Crystal	Space group	Case	Method	Remark	Atomic volume [Å³/atom]	lab value
FeCo<sub>2</sub>Ni	C2/m	-	SCAN	-	11.0	-
HfTi2N3	C2/c	-	PET-OMat-S (machine-learned potential)	-	10.4	-
Ga<sub>3</sub>PSb<sub>2</sub>	I-4m2	-	GGA-PBEsol	-	25.5	-
ZB InP	-	-1.5% uniaxial strain along [110]	GGA-PBEsol	-	25.2	unstrained InP (F-43m): volume = 25.03 Å³/atom (diffraction)
FeNiO<sub>2</sub>	P3m1	-	SevenNet-0 (machine-learned potential)	-	10.1	-
Fe5Co3	Cmmm	-	MEAM (force field)	-	11.5	-
BeCdNCl	P3m1	at 20 GPa	WC	-	13.7	-
paraelectric SbSI	-	+2.4% uniaxial strain along [010]	SevenNet-l3i5+D3(BJ) (machine-learned potential)	-	29.1	unstrained SbSI (Pnma): volume = 29.73 Å³/atom (diffraction)
ordered SrHf<sub>0.5</sub>Zr<sub>0.5</sub>O<sub>3</sub>	Fm-3m	-	SevenNet-0+D3(BJ) (machine-learned potential)	-	14.3	-
InGaAlAs3	Pmm2	-	GGA-PBEsol	-	24.5	-
AlGa3Sb4	P-43m	+1.2% uniaxial strain along [111]	GGA-PBE	-	30.3	-
ferroselite (FeSe<sub>2</sub>)	-	+3% uniaxial strain along [001]	GGA-PBEsol	doubtful	16.2	unstrained FeSe2 (Pnnm): volume = 16.51 Å³/atom (148 K, diffraction)
BAl<sub>7</sub>N<sub>8</sub>	Pm	-	GGA-PBEsol	-	9.9	-
LaRh<sub>3</sub>Si<sub>2</sub>	P6/mmm	-	r²SCAN	-	16.6	-
fluorite-type SrF<sub>2</sub>	-	-2% biaxial strain in the (110) plane	PET-OMat-S (machine-learned potential)	-	16.4	unstrained SrF2 (Fm-3m): volume = 16.26 Å³/atom (diffraction)
SrV2	P4332	-	GGA-PBE	not the ground state	23.8	-
W3VS8	P-6m2	-0.75% biaxial strain in the (0001) plane	PBE+D3(BJ)	-	17.0	-
ordered TiTe<sub>0.25</sub>S<sub>0.75</sub>	P-6m2	-	PBE+U	-	17.0	-
paraelectric LiNbO<sub>3</sub>	R-3c	-1.5% biaxial strain in the (11-20) plane	GGA-PBEsol	-	10.4	unstrained LiNbO3 (R-3c): volume = 10.29 Å³/atom (diffraction)
hcp Fe	P6<sub>3</sub>/mmc	-	GGA-PBEsol	-	9.8	Fe (Im-3m): volume = 11.78 Å³/atom (diffraction)
CdMnSe<sub>2</sub>	Pm	+1% biaxial strain in the (100) plane	PET-OMat-S (machine-learned potential)	-	28.1	-
LiGaSSe	P3m1	-	PBE+D3(BJ)	-	20.2	-
MgRuSn<sub>4</sub>	I4/mcm	-	r²SCAN	-	21.7	volume = 21.21 Å³/atom (diffraction)
HfNbO₄	P4̄m2	-4.5% uniaxial strain along [100]	MACE-MPA-0 (machine-learned potential)	-	11.0	-
Ca<sub>2</sub>Sc<sub>2</sub>CAs<sub>2</sub>	P-6m2	+2.4% uniaxial strain along [0001]	r²SCAN	-	23.7	-
Ba2LaTaO6	Pmm2	-	PET-OMat-S (machine-learned potential)	-	18.7	-
ordered In<sub>0.75</sub>Ga<sub>0.25</sub>N	P-43m	+1.2% biaxial strain in the (110) plane	PET-OMat-S+D3(BJ) (machine-learned potential)	-	14.8	-
Zr3NbO8	Pmm2	-	DFT-LDA	-	10.6	-
Cd8S3Se5	C2/m	-	PET-MAD-S 1.6 (machine-learned potential)	-	21.9	-
CoNiSi4	R-3m	-	GFN1-xTB (tight binding)	-	14.2	-
LaTaO4	Cmc21	+1.5% biaxial strain in the (001) plane	PET-MAD-S 1.6 (machine-learned potential)	-	13.8	unstrained LaTaO4 (Cmc21): volume = 13.72 Å³/atom (diffraction)
Pd3Ni3Mn2N2	P4mm	-	GGA-PBE	-	12.7	-